| formula | space group | method | remark | mean atomic volume [Å^3/atom] | measured |
|---|---|---|---|---|---|
| CrCo$_5$ | Cm | r2SCAN meta-GGA | doubtful | 10.9 | - |
| Cs$_2$RbNbOF$_5$ | I4mm | DFT (PBEsol) | - | 20.5 | - |
| Mg4Ag3Ga | P4/mmm | SevenNet-l3i5 (machine-learned potential) | - | 18.8 | - |
| Pb2MgGeSe2S2 | C2 | PET-OMat-S (machine-learned potential) | - | 24.7 | - |
| LuScTa$_2$O$_8$ | P2 | SevenNet-0 (machine-learned potential) | - | 12.3 | - |
| PbSe | C2/m | rVV10 | - | 32.5 | PbSe (Fm-3m): volume 28.67 Å³/atom (298 K, diffraction) |
| Zr$_2$TiS$_2$Se$_4$ | C2/m | rVV10 | - | 24.0 | - |
| Ta2MnFe | P4/mmm | r2SCAN meta-GGA | - | 14.2 | - |
| Cs$_3$La$_3$Te$_5$S | Cm | PET-OMAD-S (machine-learned potential) | - | 40.2 | - |
| Y3IrNi2Al3 | P-62m | r2SCAN meta-GGA | - | 18.6 | - |
| Sc$_2$PAsO$_8$ | Cmmm | DFT (PBEsol) | - | 10.1 | - |
| CaSnSe$_2$ | P4/mmm | WC | - | 26.0 | - |